Simulation summary

VSc3N4 (space group P2/c); MACE-MPA-0 (machine-learned potential) (remark: without LO-TO splitting); highest zone-center phonon: 617 cm-1
MoPd12 (space group Im-3); r2SCAN-L; density of states within about 0.4 eV of the Fermi level: 1.231 states/eV per atom
Sn4Se3SC4N4F4 (space group Pm), +1.5% biaxial strain in the (001) plane; rev-vdW-DF2; energy relative to the unstrained cell: 0.894 meV/atom; mean in-plane stress, positive in tension: 0.528 GPa
NiFeAg2Co6 (space group Amm2); PET-OMat-S (machine-learned potential) (remark: without LO-TO splitting); highest zone-center phonon: 264 cm-1
VNa3Se4 (space group Immm); MACE-MPA-0 (machine-learned potential); formation energy: -0.78 eV/atom
Ni3Al5 (space group C2/m); GGA-PBEsol; volume: 13.0 Å³/atom
IrLaSbO6 (space group P312), -4.5% biaxial strain in the (0001) plane; r²SCAN; volume: 13.5 Å³/atom
SiSSe (space group P21/c), +2% uniaxial strain along [001], other dimensions held; HSE06+D3; computed smallest direct gap: 3.946 eV; median energy of the optical transitions: 7.780 eV; energy relative to the unstrained cell: 1.627 meV/atom; uniaxial stress, positive in tension: 1.048 GPa
Rb3O4F (space group I4/mmm); TPSS; computed band gap: 0.00 eV
D022 Pd3V (space group I4/mmm); r²SCAN; density of states within about 0.2 eV of the Fermi level: 0.812 states/eV per atom; mean Fermi velocity: 3.342 10⁵ m/s; spin polarisation near the Fermi level: 42.40 %; largest spin moment on one atom: 1.472 μB
MoAlZrN3 (space group I4mm); MACE-MPA-0 (machine-learned potential); volume: 10.6 Å³/atom
Ag3In (space group I4/mmm), +0.8% uniaxial strain along [001]; r²SCAN; mean transverse strain: -0.356 %
Zr2La2O7 (space group Fd-3m), at 6 GPa; HSE06+BSE (remark: doubtful); binding energy of the lowest direct exciton: 0.571 eV; refractive index at 589 nm with excitons: 2.092
FeSr2AsO6 (space group I4/m), spins ferromagnetic; HLE17; magnetic moment: 0.50 μB/atom
Sr3Al3Si2VO14 (space group P321); GGA-PBEsol; volume: 12.3 Å³/atom
GaPd2Ti2Sb (space group Pmn21); GGA-PBEsol (remark: doubtful: it relaxed to a cell whose proportions differ from the given one's by over 8%); energy relative to the I-42d order: 4.598 meV/atom
Sc8SeS5Te6 (space group Pm); r2SCAN+D3(BJ); density: 4.549 g/cm³; mean distance to the nearest neighbour: 2.716 Å; lattice constant a: 6.703 Å; lattice constant b: 3.871 Å; lattice constant c: 19.32 Å; β of the conventional cell: 96.66 °
TaTcIrAl (space group F-43m); GGA-PBEsol; density of states within about 0.4 eV of the Fermi level: 0.083 states/eV per atom
Mn2S3 (space group R-3c); LDA; density of states within about 0.2 eV of the Fermi level: 0.689 states/eV per atom; largest spin moment on one atom: 1.888 μB
FeCu3C6N6 (space group P-31m), -1% biaxial strain in the (11-20) plane; GGA-PBEsol; magnetic moment: 0.06 μB/atom
Rh2CoNiAl4 (space group P4mm); GGA-PBEsol; formation energy: -0.85 eV/atom
Ga3InBAs5 (space group R3m), at 8 GPa; r²SCAN; change in volume: -8.522 %
Fe2TeSeS2 (space group Pm); HLE17; density of states within about 0.2 eV of the Fermi level: 0.205 states/eV per atom
Ga2AgMg6 (space group P-62m); SevenNet-l3i5 (machine-learned potential); elastic constant C44: 13.94 GPa; Poisson's ratio (Hill average): 0.376; longitudinal speed of sound in a polycrystal: 4.162 km/s; transverse speed of sound in a polycrystal: 1.856 km/s; elastic Debye temperature: 228.7 K
HfTiCoIn (space group P4mm), -1% uniaxial strain along [110]; GGA-PBEsol; volume: 16.8 Å³/atom
Cu4KS3 (space group P4/mmm); HSE06; computed band gap: 0.00 eV [lab value: band gap 0 eV (metallic, no gap)]
Zn6SSeTe4 (space group Cm); r²SCAN; volume: 27.0 Å³/atom
C5FeO5 (space group C2/c), at 6 GPa; HLE17 (remark: doubtful); hole mass (harmonic mean over directions): 7.216 m_e
Bi2O2Se (space group I4/mmm), +0.75% uniaxial strain along [100]; r²SCAN (remark: doubtful: the result may have an error that comes from the set-up or the analysis); electron effective mass: 0.18 m_e [lab value: unstrained Bi2O2Se (I4/mmm): electron mass 0.37 m_e (along c)]
LiSbS2 (space group Pnma); HSE06+D3; onset of strong absorption (10 per μm): 2.775 eV; reflectance at 589 nm: 24.79 %; refractive index at 589 nm: 2.983; extinction coefficient at 589 nm: 0.000; refractive index at 193 nm: 1.584; extinction coefficient at 193 nm: 1.861
CdLaCsTe3 (space group Cmcm), -0.75% uniaxial strain along [100]; GGA-PBEsol; volume: 38.5 Å³/atom [lab value: unstrained CdLaCsTe3 (Cmcm): volume 39.28 Å³/atom (293 K, diffraction)]
PtFe2Mn3 (space group P3m1); GGA-PBEsol (remark: not the ground state; doubtful); formation energy: 0.07 eV/atom